Calculated properties

compound	space group	case	measured	functional	remark	result
quaternary Heusler MnCoNiSn	-	+0.5% biaxial strain in the (001) plane	-	DFT-LDA	-	theoretical band gap 0.00 eV
orthorhombic CuGeO3	Pmma	-	volume 11.95 Å³/atom (diffraction)	MACE-MPA-0+D3(BJ) (machine-learned potential)	not the ground state	volume 12.0 Å³/atom
orthorhombic AgCuSn	Imm2, #44	-	-	PET-OMat-S (machine-learned potential)	-	lowest optical phonon at the zone centre (negative if imaginary) 74.35 cm⁻¹
rhombohedral HfSn₃S₈	R3̄m, #166	-	-	BLYP	-	theoretical smallest direct gap 0.451 eV
monoclinic AuNCO	P2₁/m, #11	-	-	DSH	-	theoretical band gap 4.23 eV
IrPtGe	F-43m	-	-	MS1	-	volume 15.6 Å³/atom
rhombohedral F (elemental fluorine)	R3̄m, #166	at 1 GPa	-	vdW-DF-cx	-	lowest optical phonon at the zone centre (negative if imaginary) 22.65 cm⁻¹
InAlPAs	P3m1	+1.5% shear strain between [1-100] and [0001]	-	PBE0	-	theoretical smallest direct gap 2.361 eV